DFT results

formula & symmetry & functional & remark & result & expt. \\
\hline
B2 MgAg & - & GGA-PBEsol & - & V/N 17.7 A^3/atom & volume 18.16 Å³/atom (diffraction) \\
aluminum nitride (AlN) & - & r2SCAN meta-GGA & - & mh* (harmonic average over directions) 0.699 m0 & - \\
TaNbMo2 & P4/mmm & GGA-PBEsol & - & K0 241 GPa & - \\
Au-In-Bi compound AuInBi & P4/nmm & DFT-LDA & doubtful: it includes the strain energy of another functional's geometry & formation energy from the elements -0.06 eV atom⁻¹ & - \\
δ-Ni2Al3 & - & r2SCAN meta-GGA & - & ρ0λ along c 20.89 10⁻¹⁶ Ω m² & - \\
L12 hafnium trialuminide & - & r2SCAN meta-GGA & - & V/N 16.8 A^3/atom & - \\
Zr-Os compound ZrOs & Pm-3m & PET-OMAD-S (machine-learned potential) & - & longitudinal wave speed cL in a polycrystal 4.922 km s⁻¹; transverse elastic wave velocity in the polycrystal 2.619 km s⁻¹; elastic-constant Debye temperature TD 338.0 K & - \\
Ti-Ta-Nb compound TiTaNb2 & P4mm & MACE-MPA-0 (machine-learned potential) & - & Hill-averaged shear modulus GH 12.20 GPa; VRH-averaged elastic modulus E 35.52 GPa; c11 173.4 GPa; c12 113.2 GPa; c13 123.6 GPa; c33 148.0 GPa & - \\